Simulation summary

[r2SCAN] Ta₃Ni₃BP₂ (P-62m, No. 189): enthalpy of formation = -0.7 eV/atom
[r²SCAN+rVV10] CsI₃ (R-3m, No. 166): enthalpy of formation = -0.9 eV/atom [observed: CsI3 (Pnma): formation enthalpy = -361.9 kJ/mol (298.15 K, National Bureau of Standards evaluation of measurements)]
[rev-vdW-DF2] SrZrN2 (R-3m): enthalpy of formation = -1.5 eV/atom
[r2SCAN] V6PdHg (Pm-3): enthalpy of formation = 0.0 eV/atom
[r²SCAN+rVV10] Mn₂ON (Cm, No. 8): enthalpy of formation = -1.2 eV/atom
[r2SCAN] NaLi₃Pt₂Bi₂ (R3m, No. 160): enthalpy of formation = -0.5 eV/atom
[r2SCAN] Cs₂U₂O₇ (C2/m, No. 12): enthalpy of formation = -3.0 eV/atom [observed: formation enthalpy = -3225.5 kJ/mol (298.15 K, solution calorimetry)]
[r2SCAN] EuCo₂Al₉ (P6/mmm, No. 191): enthalpy of formation = -0.4 eV/atom
[PBE] CsPO3 (Cmc21): enthalpy of formation = -2.2 eV/atom [observed: CsPO3 (phase not stated): formation enthalpy = -2.573 eV/atom (298 K)]
[r2SCAN] Ni₂As (P-62m, No. 189): enthalpy of formation = -0.2 eV/atom
[r²SCANh] NaInO₂ (R-3m, No. 166): enthalpy of formation = -1.9 eV/atom
[PBEsol] NbRuAs (P-62m, No. 189): enthalpy of formation = -0.5 eV/atom